Simulation summary

compound, symmetry, functional, result, measured
rock salt SrTe, Fm3̄m, PBE, "Poisson's ratio (Voigt–Reuss–Hill average) 0.241; speed of sound (longitudinal, polycrystalline) 3.553 km/s; isotropic aggregate V_S 2.074 km/s; Debye temperature derived from elastic moduli 203.7 K", -
antifluorite Mg2Ge, Fm-3m, r2SCAN, "Poisson's ratio (Voigt–Reuss–Hill average) 0.164; speed of sound (longitudinal, polycrystalline) 6.249 km/s; isotropic aggregate V_S 3.962 km/s; Debye temperature derived from elastic moduli 466.7 K", "Debye temperature 488 K (calorimetric, specific heat)"
zinc-blende ZnSe, F-43m, PBEsol, "Poisson's ratio (Voigt–Reuss–Hill average) 0.310; speed of sound (longitudinal, polycrystalline) 4.406 km/s; isotropic aggregate V_S 2.313 km/s; Debye temperature derived from elastic moduli 273.5 K", "Poisson's ratio 0.28 (polycrystal, CVD), longitudinal speed of sound 4.37 km/s, transverse speed of sound 2.46 km/s, Debye temperature 271.7 K (calorimetric, extrapolated to 0 K)"
cubic KAlO₂, -, PBEsol, Poisson's ratio (Voigt–Reuss–Hill average) 0.330, -